Simulation summary

Within DFT-HSE06, ordered Ge0.2Si0.8C (R3m) is found to have a calculated band gap of 2.0 eV.

the yttrium aluminum nitride Y2AlN3 (Immm) (+2.4% biaxial strain in (010), no Poisson relaxation) was studied in DFT-r2SCAN, where its calculated band gap equals 1.1 eV.

2H-MoTe2 (P63/mmc) (+2% biaxial strain in the (0001) plane, other dimensions held) was studied in r²SCAN+rVV10, where its calculated band gap equals 0.7 eV. When unstrained MoTe2 (2H, P63/mmc) is measured, the band gap is 1.0 eV.

Within DFT (LDA), A15 V3Ga is found to have a calculated band gap of 0.0 eV. When it is measured, the band gap is 0 eV (a metal, no gap).

Within GAM, CsO (Cmce) (+2.25% uniaxial strain along [010], other dimensions held) is found to have a calculated band gap of 1.3 eV.

Within SCAN, the zinc nickel phosphide ZnNiP (P4/nmm) is found to have a calculated band gap of 0.0 eV.

LiAlO2 (I-42d) (on the lattice of LiGaO2) was studied in DD-RSH-CAM, where its calculated band gap equals 9.1 eV.

La2Cu2GeAl (P-6m2) was studied in SG4, where its calculated band gap equals 0.0 eV.

Within optB86b-vdW+U, ZnSnO2 (I4mm) is found to have a calculated band gap of 1.4 eV.

NaCdPSe4 (I-4) was studied in DFT (LDA), where its calculated band gap equals 1.8 eV.

Within evGW0@PBEsol, ordered Al2Se1.5S1.5 (Cm) (-1% uniaxial strain parallel to [001]) is found to have a calculated band gap of 2.5 eV.

Within SCAN+rVV10, the indium gallium aluminum arsenide InGa4Al3As8 (R3m) is found to have a calculated band gap of 0.6 eV.

Rb2Na2MgZn3As4 (Fmm2) was studied in mBJ, where its calculated band gap equals 1.5 eV.

Within DFT-HSE06, HfPdAgAl (F-43m) (at 20 GPa) is found to have a calculated band gap of 0.0 eV.

Within DFT-PBEsol, the strontium magnesium platinum silicide SrMgPt2Si2 (P-3m1) is found to have a calculated band gap of 0.0 eV.

CuInSTe (I212121) was studied in DFT-HSE06, where its calculated band gap equals 0.8 eV.